Calculated properties

In2Ba3P4 in C2/c was studied in HSEsol, where its computed energy band gap equals 1.76 eV.

Within HSE06, thorium oxytelluride (ThOTe) in P4/nmm is found to have a computed energy band gap of 0.89 eV. Measurements on it find an optical gap of 1.45 eV (at an unstated temperature, by optical absorption, on a single crystal).

Within r²SCAN+rVV10, HgTe in P6222 is found to have a computed energy band gap of 0.00 eV. When HgTe (zincblende, F-43m) is measured, the band gap is 0.0 eV (298 K, zero-gap, direct).

OsCsO4 in Pbcn was studied in r²SCAN+rVV10, where its computed energy band gap equals 0.55 eV.

PdSnTe3 in Pnma was studied in HSE06, where its computed energy band gap equals 0.00 eV.

Within HSE06, InCdCl3 in Pnma is found to have a computed energy band gap of 2.92 eV.

Co2Ni3BaO10 in C2/m was studied in HSE06, where its computed energy band gap equals 2.78 eV.

AlGaCaTe4 in I-4 was studied in HSE06, where its computed energy band gap equals 2.55 eV.

Within r²SCAN+rVV10, Zn7Hf3Sr2 in R-3m is found to have a computed energy band gap of 0.00 eV.

Hf15Zn16PbO48 in R3 was studied in r²SCAN, where its computed energy band gap equals 3.13 eV.

In2RbTe4 in Cmce was studied in r²SCAN+rVV10, where its computed energy band gap equals 1.11 eV.

Within HSE06, Hf4Y2BaSe12 in P-31m is found to have a computed energy band gap of 1.94 eV.

In26MoP26Cl in R3m was studied in r²SCAN+rVV10, where its computed energy band gap equals 0.00 eV.

AlLi5F8 in P4_332 was studied in HSE06, where its computed energy band gap equals 10.23 eV.

Be8Cu3Rh5 in Pm-3m was studied in HSE06, where its computed energy band gap equals 0.00 eV.

Li2CdSiSe4 in P-421m was studied in HSE06, where its computed energy band gap equals 3.01 eV.